Within DFT-PBEsol, GaAl5As6 (P3m1) is found to have a unit-cell edge length a of 4.010 Å and a c-axis length of 19.79 Å.
HfTi3N2 (Amm2) was studied in DFT-PBEsol, where its unit-cell edge length a equals 3.065 Å, its b-axis length equals 6.946 Å, its c-axis length equals 7.216 Å, its theoretical density equals 7.567 g/cm³, its mean NN distance equals 2.089 Å and its min. internuclear distance equals 2.068 Å.
La2Si3O9 (P63/m) was studied in DFT (LDA), where its unit-cell edge length a equals 6.658 Å and its c-axis length equals 10.04 Å.
Ga2Al2NP3 (Pm) was studied in DFT-PBE, where its unit-cell edge length a equals 6.430 Å, its b-axis length equals 3.744 Å, its c-axis length equals 6.452 Å and its β (conventional cell) equals 109.2 deg.
BiAgSeTe (R3m) was studied in DFT-PBE, where its unit-cell edge length a equals 4.318 Å and its c-axis length equals 20.45 Å.
Within DFT-PBEsol, 3C-SiC (F-43m) is found to have a unit-cell edge length a of 4.356 Å. As measured, it has a = 4.36 Å (3C, 300 K).
Within DFT-r2SCAN, Sn substituting for Ge in ThGeTe (I4/mmm) (10% Sn) is found to have a unit-cell edge length a of 4.244 Å, a c-axis length of 18.46 Å, an average bond length at the dopant site (8 nearest neighbors) of 3.117 Å and a change in cell volume per atom of 0.983 %.
FeNiPt (P3m1, no. 156) was studied in DFT-PBEsol, where its unit-cell edge length a equals 2.642 Å and its c-axis length equals 6.250 Å.
ordered Hf0.5Ti0.5GeSi (C2, no. 5) was studied in DFT-PBEsol, where its unit-cell edge length a equals 4.995 Å, its b-axis length equals 8.541 Å, its c-axis length equals 5.066 Å, its theoretical density equals 7.550 g/cm³, its mean NN distance equals 2.621 Å and its β (conventional cell) equals 119.5 deg.
Within DFT-PBEsol, Al3N7Sc4 (Immm, no. 71) is found to have a unit-cell edge length a of 3.022 Å, a b-axis length of 4.367 Å and a c-axis length of 21.23 Å.
Within DFT-r2SCAN, perovskite potassium nickel trifluoride is found to have a unit-cell edge length a of 3.996 Å. As measured, KNiF3 (Pm-3m) has a = 4.012 Å (perovskite, cubic or pseudocubic cell).
ordered MoS0.25SeTe0.75 (Pm, no. 6) was studied in rev-vdW-DF2, where its unit-cell edge length a equals 5.826 Å, its b-axis length equals 3.371 Å, its c-axis length equals 13.45 Å, its theoretical density equals 7.007 g/cm³, its mean NN distance equals 2.557 Å and its β (conventional cell) equals 90.06 deg.
ordered Al0.25Ga0.75As0.25P0.75 (R3m, no. 160) was studied in DFT-PBEsol, where its unit-cell edge length a equals 7.778 Å and its c-axis length equals 9.522 Å.
Within PBE+D3(BJ), ordered GaTe0.25Se0.75 (P3m1, no. 156) is found to have a unit-cell edge length a of 3.853 Å and a c-axis length of 16.09 Å.
Within DFT-PBEsol, AlSi2 (R-3m, no. 166) is found to have a unit-cell edge length a of 3.635 Å, a c-axis length of 13.57 Å, a theoretical density of 2.667 g/cm³, a mean NN distance of 2.504 Å and an Al–neighbour distance averaged over the 8 closest atoms of 2.723 Å.
Within DFT-PBEsol, Al3As3In3P2Sb (P31m, no. 157) is found to have a unit-cell edge length a of 7.176 Å, a c-axis length of 6.829 Å, a theoretical density of 4.546 g/cm³, a mean NN distance of 2.490 Å and a min. internuclear distance of 2.417 Å.
RuCuAl4 (I422) was studied in DFT-PBE, where its unit-cell edge length a equals 5.996 Å, its c-axis length equals 5.169 Å, its theoretical density equals 4.870 g/cm³, its mean NN distance equals 2.564 Å and its Cu–neighbour distance averaged over the 10 closest atoms equals 2.568 Å.
Within DFT-PBE, Ga at the Cd position (Ga_Cd) in CdMgO3Zn (P-3m1, no. 164) (25% Ga) is found to have a unit-cell edge length a of 3.087 Å, a c-axis length of 16.40 Å, an average bond length at the dopant site (6 nearest neighbors) of 2.091 Å and a change in cell volume per atom of 1.464 %.
Within DFT-PBEsol, Ag at the Au position (Ag_Au) in AlAuGa (I-4m2, no. 119) (under +4.5% of biaxial strain in the (001) plane, 25% Ag) is found to have a unit-cell edge length a of 4.450 Å, a c-axis length of 5.678 Å, an average bond length at the dopant site (8 nearest neighbors) of 2.646 Å and a change in cell volume per atom of 0.016 %.
CeAl2 (Fd-3m) was studied in DFT-PBEsol, where its unit-cell edge length a equals 7.874 Å. Experiment gives it a = 8.06 Å (C15 (Cu2Mg type), diffraction).
Within DFT-PBEsol, hcp yttrium is found to have a unit-cell edge length a of 3.593 Å, a c-axis length of 5.592 Å, a theoretical density of 4.722 g/cm³, a mean NN distance of 3.482 Å and a min. internuclear distance of 3.482 Å. As measured, Y (P63/mmc) has a = 3.648, c = 5.732 Å (hcp) and a density of 4.47 g/cm³.
Mg16O15N (Im-3m) was studied in DFT-PBEsol, where its unit-cell edge length a equals 8.447 Å.
AuCu3Sn4 (P-3m1, no. 164) was studied in DFT-PBEsol, where its unit-cell edge length a equals 4.175 Å and its c-axis length equals 10.23 Å.
Pb at the Bi position (Pb_Bi) in Ag3Bi (Pm-3m, no. 221) (1 in 8) was studied in DFT (LDA), where its unit-cell edge length a equals 4.230 Å, its average bond length at the dopant site (12 nearest neighbors) equals 2.978 Å and its change in cell volume per atom equals -0.453 %.
B6Mo5 (Cmmm, no. 65) was studied in DFT-r2SCAN, where its unit-cell edge length a equals 3.078 Å, its b-axis length equals 22.37 Å and its c-axis length equals 3.147 Å.
Fe at the Al position (Fe_Al) in cobalt aluminide (CoAl) (P4/mmm, no. 123) (under -0.5% of biaxial strain in the (001) plane, 1 in 16) was studied in DFT-PBE, where its unit-cell edge length a equals 2.837 Å, its c-axis length equals 2.871 Å, its average bond length at the dopant site (8 nearest neighbors) equals 2.454 Å and its change in cell volume per atom equals 0.206 %.
Within DFT (LDA), Fe7Mo6 μ phase is found to have a unit-cell edge length a of 4.652 Å and a c-axis length of 25.19 Å. In experiments on it, a = 4.75, c = 25.68 Å (D8_5 type).
P at the C position (P_C) in CGeSi2 (R3m, no. 160) (1 in 7) was studied in DFT-PBE, where its unit-cell edge length a equals 3.558 Å, its c-axis length equals 17.75 Å, its average bond length at the dopant site (4 nearest neighbors) equals 2.402 Å and its change in cell volume per atom equals 5.205 %.
AuCuIn4 (I422, no. 97) was studied in DFT-r2SCAN, where its unit-cell edge length a equals 6.782 Å, its c-axis length equals 5.465 Å, its theoretical density equals 9.511 g/cm³, its mean NN distance equals 2.844 Å and its Au–neighbour distance averaged over the 10 closest atoms equals 2.867 Å.
Ge at the Al position (Ge_Al) (site 4 of 4) in ordered AlTe0.25Se0.5S0.25 (P3m1, no. 156) (under +0.75% of biaxial strain in the (0001) plane (on the ordered crystal's own axes), 1 in 16) was studied in PBE+D3(BJ), where its unit-cell edge length a equals 3.799 Å, its c-axis length equals 16.18 Å, its average bond length at the dopant site (4 nearest neighbors) equals 2.548 Å and its change in cell volume per atom equals -0.289 %.
La5Sb3 (P63/mcm, no. 193) was studied in DFT-PBEsol, where its unit-cell edge length a equals 9.446 Å and its c-axis length equals 6.538 Å. Experimentally, it has a = 9.42, c = 6.62 Å (D8_8).
Within rev-vdW-DF2, α-tin selenide is found to have a unit-cell edge length a of 11.71 Å, a b-axis length of 4.210 Å, a c-axis length of 4.420 Å, a theoretical density of 6.024 g/cm³, a mean NN distance of 2.771 Å and a Se–neighbour distance averaged over the 3 closest atoms of 2.818 Å. As measured, it has a = 11.5, b = 4.15, c = 4.44 Å (orthorhombic GeS-type layered (gamma phase), ceramic, 300 K, Pnma setting, powder XRD, on the paper's own axes) and a density of 6.179 g/cm³ (orthorhombic, 300 K).